Calculated properties

1. CeN (Fm-3m): r2SCAN+rVV10 density 7.91 g/cm³, energy above competing phases -172 meV/atom, cohesive energy 6.32 eV/atom, states at Fermi level 0.90 per eV per atom; vs measured: density 8.076 g/cm³ (X-ray), cohesive energy 293 kcal/mol, or 6.35 eV per atom (six-coordinate structure)
2. Se incorporated into Al36Ga12N48: VASP (PBEsol, Makov-Payne) (+/−) depth -0.519 eV, correlation energy U 1.14 eV
3. Ba center in 10-nm-thick Al9Ga11In16N36: HSE06 multiphonon and radiative capture coefficients in Shockley-Read-Hall statistics log10 of the SRH lifetime -8.26 s
4. tetragonal ZrAlSb (001) surface (P4/nmm): r²SCAN barrier to splitting gaseous H2 in r2SCAN 1.78 eV, barrier to splitting adsorbed H2 in r2SCAN 1.95 eV, transition-state energy for splitting H2 in r2SCAN 1.78 eV, adsorption energy of whole H2 in r2SCAN -0.17 eV
5. tetragonal BaPdAl (P4/nmm): r²SCAN energy of formation -0.62 eV/atom
6. trigonal ScHf2As3Se6 (P-31m): r²SCAN energy of formation -1.16 eV/atom
7. tetragonal CaNi4Cd2 (P4_2/mnm): r²SCAN energy of formation 0.04 eV/atom
8. KCaAl6Si2 (P4/mmm), (001) surface: PBE work function 1.95 eV
9. 2H-CdI2: evGW0 computed band gap 3.85 eV; vs measured: band gap 3.48 eV (an indirect gap, at 77 K, by optical absorption, on a single crystal)
10. α-UO3 (P-3m1): HSE06 computed least direct gap 3.26 eV; vs measured: UO3 (P21): band gap 2.17 eV (experimental value quoted from Idriss)
11. orthorhombic SrGa2Se4 (Cccm): HSE06+D3 volume 25.4 Å³/atom
12. 1% tensile-strained CN/Si1Ge3Si1/F with an areal electron density of 18×10¹² cm⁻²: Quantum ESPRESSO (PBE, charged gate) Stark shift of the gap -21 meV, gate voltage -1.69 V, capacitance-equivalent thickness 1.83 nm